Within DFT-PBEsol, PdSi$_{2}$Zr in Pmn2$_{1}$ is found to have a density of states within about 0.2 eV of the Fermi level of 0.270 states/eV per atom.
BiSb$_{3}$SeTe$_{5}$ in R3m was studied in MACE-MPA-0+D3(BJ) (machine-learned potential), where its elastic constant C44 equals 25.03 GPa.
CaO$_{6}$SrTi$_{2}$ in P4/mmm was studied in DFT-PBE, where its lattice constant a equals 5.536 Å, its lattice constant c equals 3.912 Å, its density equals 4.425 g/cm³ and its mean distance to the nearest neighbour equals 2.118 Å.
Within SevenNet-0 (machine-learned potential), O$_{6}$Pb$_{2}$SbV in Pmm2 is found to have a lowest optical phonon at the zone centre (negative if imaginary) of -32.57 cm⁻¹.
Al$_{3}$Ga$_{3}$In$_{2}$N$_{8}$ in Pm (-1% biaxial strain in the (100) plane) was studied in DFT-PBEsol, where its longest distance from In to its first shell of neighbours equals 2.144 Å and its strain normal to the (100) plane equals 0.848 %.
Within r²SCAN+rVV10, gallium(II) sulfide (GaS) in R$\bar{3}$m (+2.4% biaxial strain in the (0001) plane) is found to have a volume of 22.3 Å³ per atom. Experiment gives unstrained GaS (P63/mmc) a volume of 21.57 Å³/atom (diffraction).
rutile GeO2 in P42/mnm (-1.5% uniaxial strain along [001]) was studied in revPBE, where its calculated smallest direct gap equals 1.585 eV. Measurements on unstrained GeO2 (rutile, P42/mnm) find a band gap of 4.68 eV (10 K, optical absorption).
Ge4SSe2Te in Pm (-3% uniaxial strain along [010]) was studied in rev-vdW-DF2, where its longest distance from Se to its first shell of neighbours equals 2.616 Å and its mean transverse strain equals 1.370 %.